Computed values

Q: What does PBE give for MgW2 (Fd-3m) (remark: without LO-TO splitting)?
A: The maximum zone-center phonon frequency (no LO-TO splitting) is 227 cm^-1.

Q: What does PBEsol give for Cd2TeS (P4/mmm) (remark: without LO-TO splitting)?
A: The maximum zone-center phonon frequency (no LO-TO splitting) is 169 cm^-1.

Q: What does PBE give for W2IrAg (Pmm2) (remark: without LO-TO splitting)?
A: The maximum zone-center phonon frequency (no LO-TO splitting) is 216 cm^-1.

Task: estimate the PBE result for hcp lithium (P63/mmc) (+1% axial strain in the [11-20] direction) (remark: without LO-TO splitting).
Answer: maximum zone-center phonon frequency (no LO-TO splitting) 302 cm^-1

Q: What does PBE give for HfMoN2 (P-6m2) ((0001)-plane biaxial strain: -1.5%) (remark: without LO-TO splitting)?
A: The maximum zone-center phonon frequency (no LO-TO splitting) is 635 cm^-1.

Q: What does PBE give for A15 Ti3Ir (-2.4% uniaxial deformation along [111], cell otherwise fixed) (remark: without LO-TO splitting)?
A: The maximum zone-center phonon frequency (no LO-TO splitting) is 331 cm^-1.

In experiments on unstrained TlBr (CsCl type, Pm-3m), the zone-centre TO phonon is 5.6 meV (4 K).
Task: estimate the PBEsol result for TlBr (thallium bromide) (Pm-3m) (cell parameters taken from TlCl) (remark: without LO-TO splitting).
Answer: maximum zone-center phonon frequency (no LO-TO splitting) 70 cm^-1

Experiment gives CdTe (F-43m) at ambient pressure a highest zone-centre phonon of 141 cm⁻¹ (Raman scattering).
Q: What does PET-OMat-S+D3(BJ) (machine-learned potential) give for wurtzite cadmium telluride (P63mc) (at p = 1.5 GPa) (remark: without LO-TO splitting)?
A: The maximum zone-center phonon frequency (no LO-TO splitting) is 157 cm^-1.

Task: estimate the optB88-vdW result for ZrSnSe4 (P2/m) (remark: without LO-TO splitting).
Answer: maximum zone-center phonon frequency (no LO-TO splitting) 231 cm^-1

Q: What does SevenNet-l3i5 (machine-learned potential) give for Si3C5 (P-43m) (-1.5% biaxial strain in the (001) plane) (remark: without LO-TO splitting)?
A: The maximum zone-center phonon frequency (no LO-TO splitting) is 863 cm^-1.

Task: estimate the PBEsol result for Pb3ZrTi2O9 (Cm) (remark: without LO-TO splitting).
Answer: maximum zone-center phonon frequency (no LO-TO splitting) 799 cm^-1

Task: estimate the PET-OMat-S (machine-learned potential) result for L10 PtPd (P4/mmm) ((001)-plane biaxial strain: +1.5%) (remark: without LO-TO splitting).
Answer: maximum zone-center phonon frequency (no LO-TO splitting) 200 cm^-1

Task: estimate the SevenNet-l3i5 (machine-learned potential) result for TaVS5 (I4mm) (remark: without LO-TO splitting).
Answer: maximum zone-center phonon frequency (no LO-TO splitting) 486 cm^-1

Task: estimate the PBEsol result for TaSbO5 (I4mm) (remark: without LO-TO splitting).
Answer: maximum zone-center phonon frequency (no LO-TO splitting) 1007 cm^-1

Q: What does PET-OMat-S (machine-learned potential) give for ordered Ba0.5Sr0.5MoO3 (P4/mmm) (remark: without LO-TO splitting)?
A: The maximum zone-center phonon frequency (no LO-TO splitting) is 526 cm^-1.

Task: estimate the AM05 result for a 2D sheet of NbSe2 (niobium diselenide) (remark: without LO-TO splitting).
Answer: maximum zone-center phonon frequency (no LO-TO splitting) 293 cm^-1

Q: What does PBEsol give for TaMoW2 (F-43m) (on the lattice of TaNbW2) (remark: without LO-TO splitting)?
A: The maximum zone-center phonon frequency (no LO-TO splitting) is 220 cm^-1.

Task: estimate the SevenNet-0 (machine-learned potential) result for BaLaNi2O6 (P4/mmm) (remark: without LO-TO splitting).
Answer: maximum zone-center phonon frequency (no LO-TO splitting) 418 cm^-1

Q: What does PBEsol give for Cs2CuInCl6 (P-3m1) (remark: without LO-TO splitting)?
A: The maximum zone-center phonon frequency (no LO-TO splitting) is 268 cm^-1.

Q: What does PBEsol give for Ti3MoSi4 (Pmmm) ((010)-plane biaxial strain: -0.75%) (remark: without LO-TO splitting)?
A: The maximum zone-center phonon frequency (no LO-TO splitting) is 420 cm^-1.

Task: estimate the PET-OMat-S (machine-learned potential) result for W6PtAl (P-4m2) (remark: without LO-TO splitting).
Answer: maximum zone-center phonon frequency (no LO-TO splitting) 334 cm^-1

Q: What does MACE-MPA-0 (machine-learned potential) give for Ti3NiSi8 (Pm-3m) (remark: without LO-TO splitting)?
A: The maximum zone-center phonon frequency (no LO-TO splitting) is 407 cm^-1.

Q: What does PET-OMat-S (machine-learned potential) give for CuZn7C2 (P4/mmm) (remark: without LO-TO splitting)?
A: The maximum zone-center phonon frequency (no LO-TO splitting) is 654 cm^-1.

When Ge0.25Si0.75 (diamond-type random alloy, Fd-3m) is measured, the highest zone-centre phonon is 502 cm⁻¹ (film, 300 K, Raman scattering).
Q: What does GFN1-xTB (tight binding) give for ordered Ge0.25Si0.75 (Pmc21) (remark: without LO-TO splitting)?
A: The maximum zone-center phonon frequency (no LO-TO splitting) is 436 cm^-1.

Task: estimate the PBE result for ordered In0.25Al0.75P0.5As0.5 (Pmm2) (cell parameters taken from GaAl3P2As2) (remark: without LO-TO splitting).
Answer: maximum zone-center phonon frequency (no LO-TO splitting) 441 cm^-1

Task: estimate the PBE result for a 2D sheet of BiSbTe3 (biaxially strained in plane by +4.5%) (remark: without LO-TO splitting).
Answer: maximum zone-center phonon frequency (no LO-TO splitting) 147 cm^-1

Q: What does PET-OMat-S (machine-learned potential) give for Ca2HgSb (Fm-3m) (remark: without LO-TO splitting)?
A: The maximum zone-center phonon frequency (no LO-TO splitting) is 148 cm^-1.

Q: What does PBEsol give for nickeline (nickel arsenide) (P63/mmc) (at p = 10 GPa) (remark: without LO-TO splitting)?
A: The maximum zone-center phonon frequency (no LO-TO splitting) is 333 cm^-1.

Task: estimate the PBE result for ordered Si0.25Ge0.75 (P-4m2) (remark: without LO-TO splitting).
Answer: maximum zone-center phonon frequency (no LO-TO splitting) 383 cm^-1

Q: What does SevenNet-l3i5 (machine-learned potential) give for RbLaZr2S6 (P4/mmm) (remark: without LO-TO splitting)?
A: The maximum zone-center phonon frequency (no LO-TO splitting) is 436 cm^-1.

As measured, unstrained BaTiO3 (tetragonal perovskite, P4mm) has a highest zone-centre phonon of 520 cm⁻¹ (powder, 300 K, Raman spectroscopy).
Q: What does PBEsol give for tetragonal perovskite barium titanate ((100)-plane biaxial strain: -0.75%) (remark: without LO-TO splitting)?
A: The maximum zone-center phonon frequency (no LO-TO splitting) is 508 cm^-1.

Experiment gives unstrained Mg2As2O7 (C2/m) a highest zone-centre phonon of 1006 cm⁻¹ (powder, highest infrared absorption maximum).
Q: What does PBE give for thortveitite-type magnesium pyroarsenate (C2/m) ((010)-plane biaxial strain: -1.5%) (remark: without LO-TO splitting)?
A: The maximum zone-center phonon frequency (no LO-TO splitting) is 951 cm^-1.